Computed values

compound, space group, functional, cell volume per atom [Å3/atom], experimental value
Sc₂Te₃, "I4₁md, #109", HSE06, 43.3, "Sc2Te3 (Fddd): volume = 29.41 Å³/atom (298 K, diffraction)"